DFT results

* ZrTe2 (zirconium(IV) telluride) (P-3m1, trigonal), 4 GPa: PBE+D3(BJ) lattice constant a 3.762 Å, lattice constant c 6.366 Å, density 7.375 g/cm³, mean distance to the nearest neighbour 2.852 Å, shortest distance from Zr to its first shell of neighbours 2.852 Å, longest distance from Zr to its first shell of neighbours 2.852 Å; vs experiment: ZrTe2 (P-3m1) at ambient pressure: density = 6.38 g/cm³; ZrTe2 (hexagonal, P-3m1) at ambient pressure: a = 3.952, c = 6.66 Å
* RbLuV2O7 (P4/mmm, tetragonal): PBE+U lattice constant a 3.708 Å, lattice constant c 10.63 Å
* B1 zirconium mononitride: LDA lattice constant a 4.511 Å, density 7.616 g/cm³, mean distance to the nearest neighbour 2.255 Å; vs experiment: a = 4.577 Å (fcc), density = 7.32 g/cm³ (fcc)
* SiC3 (Imm2), +3% uniaxial strain along [100]: PBEsol lattice constant a 2.862 Å, lattice constant b 9.414 Å, lattice constant c 4.899 Å, density 3.227 g/cm³, mean distance to the nearest neighbour 1.627 Å, shortest distance from Si to its first shell of neighbours 1.849 Å
* Fe2AlB2 (Cmmm, orthorhombic), ε_biax = -0.8% in the (001) plane: PBE lattice constant a 2.891 Å, lattice constant b 10.93 Å, lattice constant c 2.872 Å, density 5.864 g/cm³, mean distance to the nearest neighbour 2.001 Å, shortest distance from Al to its first shell of neighbours 2.252 Å; vs experiment: Fe2AlB2 (Cmmm): a = 2.917, b = 11.033, c = 2.866 Å (single crystal, 293 K, single-crystal X-ray diffraction, on the paper's own axes)
* MnFeV2O7 (C2, monoclinic): PBE lattice constant a 6.389 Å, lattice constant b 8.693 Å, lattice constant c 5.041 Å, density 3.942 g/cm³, mean distance to the nearest neighbour 1.799 Å, β of the conventional cell 102.4 °
* Ba2Zr6BCl17 (I4/m, tetragonal): PBEsol lattice constant a 11.50 Å, lattice constant c 9.863 Å, density 3.656 g/cm³, mean distance to the nearest neighbour 2.529 Å, shortest distance from B to its first shell of neighbours 2.282 Å, longest distance from B to its first shell of neighbours 2.308 Å; vs experiment: a = 11.473, c = 9.881 Å (diffraction)
* TiSi3O8 (Cmmm), -1.6% biaxial strain in the (100) plane: PBEsol lattice constant a 6.070 Å, lattice constant b 6.023 Å, lattice constant c 5.431 Å, density 4.350 g/cm³, mean distance to the nearest neighbour 1.779 Å, shortest distance from Ti to its first shell of neighbours 1.896 Å